DFT results

Within DFT (LDA), BaCu2In (space group Pmma) is found to have a calculated bandgap energy of 0.00 eV.
Within PBEsol+DMFT, the Co-Mn-Ni compound CoMn$_{2}$Ni (space group No. 123) (lattice fixed to that of CoPt$_{2}$Ni) is found to have a long-time d-shell moment in the paramagnet (maximum over sites) of 3.515 Bohr magnetons and a largest instantaneous d-shell moment m$_{inst}$ of 3.680 Bohr magnetons.
Within DFT-r2SCAN, YSc2InN4 (space group I-4m2) (-2.4% biaxial strain in the (001) plane) is found to have a strain energy of 18.85 meV per atom and an average in-plane normal stress (+ tensile, − compressive) of -10.24 GPa.
When SrO (Fm-3m) is measured, the static permittivity is 13.1 (rocksalt). Within DFT-r2SCAN, rock-salt SrO (space group Fm-3m) is found to have a total (electronic + ionic) dielectric constant of 17.0.
In the lab, ZrN (Fm-3m) shows a plasma energy of 8.07 eV (at room temperature, by spectroscopic ellipsometry, on an epitaxial film). cubic zirconium(III) nitride (under biaxial strain of +1.6% in the (110) plane) was studied in DFT-PBEsol, where its electronic DOS in a window of about ±0.2 eV centered on the Fermi energy equals 0.329 states/eV per atom, its mean Fermi speed equals 10.08 10⁵ m/s, its Drude plasma energy ħω_p averaged over directions equals 8.680 eV, its product of resistivity and electron mean free path, averaged over directions equals 6.841 10⁻¹⁶ Ω m², its strain energy equals 8.962 meV per atom and its average in-plane normal stress (+ tensile, − compressive) equals 7.569 GPa.
Within DFT-r2SCAN, the lead tin sulfide PbSn$_{2}$S$_{3}$ (space group No. 71) is found to have a density of 5.937 g cm⁻³, an average nearest-neighbor distance ⟨d$_{NN}$⟩ of 2.901 Å, a lattice parameter a of 4.144 Å, a length of lattice vector b of 5.867 Å, a c lattice constant of 12.44 Å and a S-site bond length averaged over the 6 nearest neighbours of 2.933 Å.
Within QSGW, RbK2NaCl4 (space group P2/m) is found to have a calculated min. direct gap of 8.838 eV.
CSi3 (space group Pmmn) was studied in LDA+SOC (remark: doubtful: it includes the strain energy of another functional's geometry), where its E$_{f}$ equals 0.15 eV per atom.